Q: What does DFT (r2SCAN) give for Mn3GaC in Pm-3m?
A: The volume is 12.6 Å³ per atom.
Measurements on it find a volume of 11.83 Å³/atom (diffraction).

Q: What does DFT (r2SCAN) give for double perovskite NaLa2OsO6?
A: The volume is 13.4 Å³ per atom.
In experiments on it, the volume is 13.38 Å³/atom (294 K, diffraction).

Q: What does LAK give for orthorhombic SrCaSi in Pnma?
A: The volume is 30.3 Å³ per atom.
Experimentally, it has a volume of 30.63 Å³/atom (diffraction).

Task: estimate the r2SCAN+U result for CaV2O4 in Fddd.
Answer: density 4.07 g/cm³ and energy above competing phases 77 meV/atom

Q: What does DFT (r2SCAN) give for the (001) surface of SrWN3 in P1 (remark: may be polar)?
A: The surface energy is 1.16 J/m².

Task: estimate the DFT (r2SCAN) result for a (001) slab of orthorhombic Ti3InO in Cmcm.
Answer: surface energy 1.68 J/m²

Q: What does DFT (r2SCAN) give for orthorhombic Ca2Ge?
A: The bulk modulus is 38 GPa.

Task: estimate the HSEsol result for tetragonal Sr2OTe in P4/nmm.
Answer: formation energy -2.42 eV per atom

Q: What does r2SCANh give for tetragonal PbO in P4/nmm?
A: The formation energy is -1.22 eV per atom.
Measurements on PbO (P4/nmm) find a formation enthalpy of -219.1 kJ/mol (red tetragonal).

Task: estimate the PBEsol+DMFT at 600 K, paramagnetic result for tetragonal BaNb7O9 in P4/mmm.
Answer: mass enhancement by DMFT 1.11, electronic heat capacity coefficient γ by DMFT, per formula unit 13.0 mJ/(mol K²), instantaneous local moment by DMFT 1.58 μB, lasting local moment by DMFT 0.12 μB and paramagnet's gap by DMFT 0.0 eV

Q: What does DFT (r2SCAN) give for monoclinic Na2BaSi2O6 in P21?
A: The bulk modulus is 62 GPa.

Q: What does diffusion Monte Carlo on cohesion (with LDA's fixed nodes, against r2SCAN+rVV10) give for ZrSeS in P3m1?
A: The correction by diffusion Monte Carlo to the cohesive energy is -0.09 eV per atom.

Task: estimate the DFT (r2SCAN) result for orthorhombic Ba2SrPd in Immm.
Answer: density 3.98 g/cm³, energy above competing phases -11 meV/atom, cohesive energy 2.86 eV/atom and states at Fermi level 0.53 per eV per atom

Q: What does r2SCAN+U give for NiGeO3 in R-3?
A: The density is 6.18 g/cm³ and the energy above competing phases is 25 meV/atom.

Task: estimate the r2SCAN+DMFT at 600 K with a fixed double counting, paramagnetic result for cubic Co2TaGa in Fm-3m.
Answer: paramagnet's gap by DMFT 0.0 eV and largest instantaneous local moment along one axis by DMFT 1.42 μB

Task: estimate the DFT (r2SCAN) result for the (120) surface of Cu2CdSiTeS3 in Pmn21.
Answer: surface energy 0.36 J/m²

Task: estimate the r2SCAN+U result for orthorhombic CdVO3 in Pnma.
Answer: calculated band gap 1.34 eV

Q: What does hybrid DFT (HSE06) give for cubic Ba2InOsO6 in Fm-3m?
A: The net magnetic moment is 0.00 μB per atom.

Q: What does r2SCAN+rVV10 give for rhombohedral Sb8S3 in R-3m?
A: The net magnetic moment is 0.00 μB per atom.

Q: What does r2SCAN+U+rVV10 give for orthorhombic Na3MoO4 in Pmn21?
A: The largest atomic moment is 0.45 μB, the magnetisation is 0.00 T and the lead of parallel spins over the best other order is -5 meV per magnetic atom.

Q: What does optB86b-vdW give for rhombohedral AlSiTe in R-3m?
A: The density is 3.72 g/cm³ and the energy above competing phases is 3 meV/atom.

Task: estimate the GW (G0W0@r2SCAN) result for monoclinic P4O3S6 in P21/m.
Answer: calculated band gap 5.25 eV

Q: What does hybrid DFT (HSE06) give for trigonal SrMg2P2 in P-3m1?
A: The calculated least direct gap is 2.99 eV and the calculated band gap with spin-orbit coupling is 2.08 eV.

Task: estimate the hybrid DFT (HSE06) result for tetragonal Al2CS in I-42d.
Answer: calculated least direct gap 2.52 eV